With r2SCAN+D3(BJ), we obtain for 3R-tungsten disulfide (at 1.5 GPa) a volume of 17.4 Å³ per atom. As measured, WS2 (R3m) at ambient pressure has a volume of 17.74 Å³/atom (diffraction).
Calculations on Zn5S4Te (space group #119) with DFT (LDA) yield a hole mass (harmonic mean over directions) of 0.443 m_e, a shear modulus (Hill average) of 33.91 GPa, a Young's modulus (Hill average) of 88.89 GPa, an elastic constant C11 of 136.1 GPa and an elastic constant C12 of 37.40 GPa.
With DFT (PBEsol), we obtain for RaInO6I (space group P312) a mean electron effective mass of 0.45 electron masses.
Calculations on Au3NbSe2Te2 (space group #35) with DD-r2SCANH yield a calculated band gap of 1.56 eV.
With DFT (r2SCAN), we obtain for NbAuAl (space group #107) a formation energy of -0.34 eV per atom.
With DFT (r2SCAN), we obtain for Au6LiAg (space group #65) a volume of 17.0 Å³ per atom.
With DFT (PBEsol), we obtain for BaCo2Ge2 (space group #139) (remark: without LO-TO splitting) a highest zone-center phonon frequency of 305 cm⁻¹.
With WC, we obtain for Na2YBiTe4 (space group #10) a formation energy of -0.96 eV per atom.
Calculations on SnSi7 (space group #38) (+2.25% uniaxial strain along [001]) with DFT (PBEsol) (remark: without LO-TO splitting) yield a highest zone-center phonon frequency of 481 cm⁻¹.
Calculations on Pt4Pd3Au5 (space group Cm) with PET-OMAD-S (machine-learned potential) yield a formation energy of -0.03 eV per atom.
With DFT (r2SCAN), we obtain for CsNa2LaBr6 (space group #146) (remark: without LO-TO splitting) a highest zone-center phonon frequency of 175 cm⁻¹.
With DFT (PBEsol), we obtain for Zn5S3SeTe (space group R3m) (+3% biaxial strain in the (10-10) plane) (remark: without LO-TO splitting) a highest zone-center phonon frequency of 312 cm⁻¹.
Calculations on ScInZr2C4 (space group #65) with DFT (PBEsol) yield a density of states within about 0.2 eV of the Fermi level of 0.536 states/eV per atom, a shear modulus (Hill average) of 93.14 GPa, a Young's modulus (Hill average) of 240.5 GPa, a Poisson's ratio (Hill average) of 0.291, a longitudinal speed of sound in a polycrystal of 7.083 km/s and a transverse speed of sound in a polycrystal of 3.844 km/s.
Calculations on MgAlIn2 (space group #119) (+1.5% biaxial strain in the (001) plane) with MACE-MPA-0 (machine-learned potential) (remark: without LO-TO splitting) yield a highest zone-center phonon frequency of 175 cm⁻¹.
With DFT (r2SCAN), we obtain for GaAlTe2Se (space group #8) a highest zone-centre vibration of the computed cell of 343.7 cm⁻¹.
With DFT (PBEsol), we obtain for BiAsTa2O8 (space group #2) a formation energy of -2.24 eV per atom.
Calculations on In4AlP3As2 (space group R3m) with SCAN yield a calculated smallest direct gap of 0.691 eV.
Calculations on PdSn (space group P213) with DFT (r2SCAN) yield a density of 9.987 g/cm³, a mean distance to the nearest neighbour of 2.808 Å, a lattice constant a of 5.310 Å and a mean distance from the Sn site to its 7 nearest neighbours of 2.842 Å.
With SevenNet-l3i5 (machine-learned potential), we obtain for L12 Pt3Ag (+2.4% biaxial strain in the (001) plane) a lowest optical phonon at the zone centre (negative if imaginary) of 85.04 cm⁻¹.
Calculations on CuScGeS4 (space group I-4) with DFT (PBEsol) (remark: without LO-TO splitting) yield a highest zone-center phonon frequency of 370 cm⁻¹.
With hybrid DFT (HSE06), we obtain for CdZn4S4Te (space group #160) (remark: doubtful: it includes the strain energy of another functional's geometry) a formation energy of -0.78 eV per atom.
Calculations on PbSi2CGe2 (space group #156) (+3% biaxial strain in the (11-20) plane) with WC yield a density of states within about 0.2 eV of the Fermi level of 0.088 states/eV per atom, an energy relative to the unstrained cell of 18.78 meV/atom and a mean in-plane stress, positive in tension of 4.555 GPa.
With DFT (PBEsol), we obtain for Sc2Ni2Ge (space group #71) a lowest optical phonon at the zone centre (negative if imaginary) of 114.2 cm⁻¹.
With DFT (PBEsol), we obtain for layered perovskite strontium orthotitanate (+1.5% biaxial strain in the (110) plane) a lowest optical phonon at the zone centre (negative if imaginary) of 98.97 cm⁻¹, a mean lattice thermal conductivity at 300 K of 4.468 W/(m K), a lattice thermal conductivity across the c axis at 300 K of 5.046 W/(m K), a lattice thermal conductivity along the c axis at 300 K of 3.312 W/(m K) and a mean lattice thermal conductivity at 300 K with a single isotope of each element of 4.480 W/(m K). As measured, Sr2TiO4 (I4/mmm) has a thermal conductivity of 2.9 W/(m K) (film, 200 nm, along c, 295 K, time-domain thermoreflectance).
Calculations on CoPt2Fe2 (space group #107) with DFT (PBEsol) yield an elastic constant C13 of 203.3 GPa, an elastic constant C33 of 292.0 GPa, an elastic constant C44 of 125.2 GPa, a largest spin moment on one atom of 2.955 μB, a Poisson's ratio (Hill average) of 0.324 and a longitudinal speed of sound in a polycrystal of 4.945 km/s.
Calculations on RbPBr6 (space group #12) with DFT (r2SCAN) yield a bulk modulus of 9 GPa.
With DFT (r2SCAN), we obtain for CsAgCaTe2 (space group #119) a static dielectric constant of 9.8.
With DFT (r2SCAN), we obtain for BaGeS2 (space group #6) a volume of 26.5 Å³ per atom.
With DFT (PBEsol), we obtain for Cu2CdSnTe4 (space group I-42m) (+2.25% uniaxial strain along [100], other dimensions held) (remark: without LO-TO splitting) a highest zone-center phonon frequency of 178 cm⁻¹. Experimentally, unstrained Cu2CdSnTe4 (I-42m) has a highest zone-centre phonon of 196 cm⁻¹ (powder, Raman).
Calculations on L10 VPt with SCAN yield a mean Fermi velocity of 5.173 10⁵ m/s.
With BEEF-vdW, we obtain for HfV5 (space group #164) (on the lattice of NbV5) a calculated band gap of 0.00 eV.
Calculations on γ′-tetracobalt nitride with DFT (LDA) yield a density of states within about 0.4 eV of the Fermi level of 1.317 states/eV per atom, a spin polarisation near the Fermi level of -66.32 % and a largest spin moment on one atom of 1.859 μB. In the lab, Co4N (Pm-3m) shows an ordered moment of 1.43 μB (film, for Co, 300 K, XMCD).